| formula | symmetry | case | theory | remark | result | observed |
|---|---|---|---|---|---|---|
| intermetallic ReNi4 | I4/m | - | RPA@r²SCAN | - | formation energy -0.01 eV/atom | - |
| intermetallic CrAl | Fd-3m | +1.5% isotropic strain within the (110) plane | PBEsol | - | maximum site-projected spin moment 1.462 μ_B; MAE per atom (> 0 for easy axis) -0.002 meV atom⁻¹; MAE per unit volume (positive for easy-axis anisotropy) -0.021 MJ/m³; m_L (most magnetic element) -0.005 μ_B; ΔE vs. the undeformed cell 4.400 meV atom⁻¹ | - |
| C2H6O6 | P21/c | - | HSE06+D3(BJ) | doubtful: it includes the strain energy of another functional's geometry | formation energy -1.08 eV/atom | formation enthalpy -1426 kJ/mol (298 K, combustion calorimetry) |
| Nb3AlN | Cmcm | - | PBEsol | - | lowest zone-center optical phonon frequency (negative if imaginary) 115.7 1/cm | - |
| PtZrSe2Te2 | Cm | - | mBEEF | doubtful: it includes the strain energy of another functional's geometry | formation energy -0.79 eV/atom | - |
| SnMg3Si2O8 | C2/m | - | PBEsol+U | - | average electron effective mass 2.19 m_0 | - |
| CsSiH | P21/m | - | PBEsol | - | first-shell ⟨d⟩ at the Si site 1.556 Å | - |
| chromium fluoride CrF6 | R-3 | - | HSE06 | - | calculated lowest direct band-gap energy E_dir 3.288 eV | - |